SnTiO$_3$ (Amm2, orthorhombic), at the lattice parameters of GeTiO$_3$ | PBEsol | electron effective mass: 0.90 m_e
Sr$_2$BiAsO$_2$Te$_3$ (Cm, monoclinic) | HSE12s | computed band gap: 1.10 eV
Ti$_2$TaIr (P4/mmm, tetragonal) | r²SCAN | density of states within about 0.2 eV of the Fermi level: 0.797 states/eV per atom | mean Fermi velocity: 3.845 10⁵ m/s | energy relative to the Ama2 structure: 58.50 meV/atom
Mg$_4$SnS$_3$Te$_2$ (R3m, rhombohedral) | r2SCAN+rVV10 | volume: 22.0 Å³/atom
SiSe2 (P21/c), -2% uniaxial strain along [010] | PBEsol | energy relative to the unstrained cell: 0.527 meV/atom | uniaxial stress, positive in tension: -0.297 GPa
Ag$_2$MnSeO$_6$ (R3, rhombohedral), magnetic ordering: UUD | WC+U | largest spin moment on one atom: 2.916 μB | energy relative to the parallel start: 0.793 meV per Mn atom
Mn$_4$AgC$_2$As (P$\bar{6}$m2, hexagonal) | BEEF-vdW | spin polarisation near the Fermi level: -38.88 % | largest spin moment on one atom: 2.437 μB
CsSrP (P4/nmm, tetragonal), at the lattice parameters of CsCaP | r²SCAN | elastic constant C33: 49.58 GPa | elastic constant C44: 6.44 GPa | Poisson's ratio (Hill average): 0.338 | longitudinal speed of sound in a polycrystal: 3.403 km/s | transverse speed of sound in a polycrystal: 1.683 km/s | elastic Debye temperature: 171.9 K
CrSi2-type TaGe$_2$ | r²SCAN | density of states within about 0.2 eV of the Fermi level: 0.347 states/eV per atom
ZnBi2 (P-3m1) | PBEsol (remark: without LO-TO splitting) | highest zone-center phonon: 134 cm-1
6H-ZnS, +2% (10$\bar{1}$0) biaxial strain, out-of-plane dimension fixed | HSE06 | computed band gap: 3.08 eV [expt.: unstrained ZnS (6H, P63mc): band gap 3.84 eV]
ScPt$_2$Sn (Cmcm, orthorhombic), at the lattice parameters of ScPt$_2$Ge | r²SCAN | density of states within about 0.2 eV of the Fermi level: 0.238 states/eV per atom
CaCd$_2$AsSb (P3m1, trigonal), at the lattice parameters of CaMg$_2$AsSb | HSE06 | computed smallest direct gap: 0.497 eV
LaAg$_3$O$_4$ (Pm$\bar{3}$n, cubic) | r²SCAN | density of states within about 0.4 eV of the Fermi level: 0.337 states/eV per atom
AgNCO (Cmcm, orthorhombic), under an applied pressure of 8 GPa | r2SCAN+D3(BJ) | lattice constant a: 3.058 Å | lattice constant b: 11.17 Å | lattice constant c: 5.613 Å | density: 5.192 g/cm³ | mean distance to the nearest neighbour: 1.429 Å | shortest distance from O to its first shell of neighbours: 1.240 Å [expt.: AgNCO (Cmcm): a = 3.88, b = 10.752, c = 5.804 Å (crystal structure redetermination, on the paper's own axes); AgNCO (orthorhombic, Cmcm) at ambient pressure: density 4.107 g/cm³ (single crystal, X-ray density, X-ray diffraction)]
CaCu$_6$Ge$_2$ (P4/mmm, tetragonal) | PET-OMAD-S (machine-learned potential) | shear modulus (Hill average): 36.83 GPa | Young's modulus (Hill average): 98.24 GPa | elastic constant C11: 167.2 GPa | elastic constant C12: 28.32 GPa | elastic constant C13: 90.56 GPa | elastic constant C33: 147.3 GPa
H6InGaN2F6 (Cm), +1% biaxial strain in the (001) plane | PBEsol | volume: 10.0 Å³/atom
Pt$_3$AgNi$_4$ (P2/m, monoclinic) | PBEsol | volume: 13.1 Å³/atom
KSrCO3F (P-6m2), -2% biaxial strain in the (0001) plane | PBEsol | computed smallest direct gap: 4.216 eV [expt.: unstrained KSrCO3F (P-6m2): optical gap 6.36 eV (single crystal, UV transmission cut-off wavelength)]
ScTaFeGe$_2$ (C2/m, monoclinic) | HSE06 | volume: 15.6 Å³/atom
GaSc$_2$N$_3$ (Cmcm, orthorhombic), -1.5% (100) biaxial strain | HSE06 | computed band gap: 2.23 eV
FeCoAl (P3m1, trigonal) | r²SCAN (remark: doubtful: it includes the strain energy of another functional's geometry) | formation energy: -0.28 eV/atom
TiRu$_7$ (Fm$\bar{3}$m, cubic) | r²SCAN | density of states within about 0.2 eV of the Fermi level: 1.057 states/eV per atom
LaTaN$_2$O (Fmmm, orthorhombic), uniaxial [100] strain of +3%, laterally clamped | r²SCAN | hole mass (harmonic mean over directions): 2.186 m_e | energy relative to the unstrained cell: 13.24 meV/atom | uniaxial stress, positive in tension: 10.69 GPa
La$_2$Ni$_4$ZnAl$_3$ (P$\bar{4}$m2, tetragonal) | PBEsol+DMFT | largest lasting moment of a d shell in the paramagnet: 0.073 μB | largest instantaneous moment of a d shell: 0.970 μB | mass enhancement of the quasiparticles: 1.138
α-KrF$_2$, under an applied pressure of 1 GPa | vdW-DF2 | computed band gap: 2.21 eV
InSiTe$_3$ (P$\bar{3}$1m, trigonal), +1% (0001) biaxial strain | vdW-DF2 | volume: 36.3 Å³/atom
Pb$_2$FeTaO$_6$ (P4/mmm, tetragonal) | HSE06 (remark: not the ground state) | largest spin moment on one atom: 4.257 μB [expt.: Pb2FeTaO6 (alloy, R3m): ordered moment 3.08 μB (for Fe, 10 K, neutron powder diffraction)]
RuCo4Ni3 (C2/m) | SevenNet-l3i5 (machine-learned potential) | formation energy: 0.04 eV/atom
Cd5HgS4Se2 (P3m1) | M06-SX | computed band gap: 1.38 eV
ordered In$_{0.25}$Sc$_{0.75}$N (R3m, rhombohedral) | r²SCAN | bulk modulus: 146 GPa
Bi$_3$SbS$_2$Te$_4$ (R3m, rhombohedral) | HSE06+D3(BJ) | computed band gap: 0.98 eV